Calculated properties

cinnabar (HgS), (0001) biaxial strain, ε = -1% by revPBE+D3(BJ) -> volume per atom 22.6 A^3/atom; vs lab value: unstrained HgS (P3221): volume 23.55 Å³/atom (diffraction)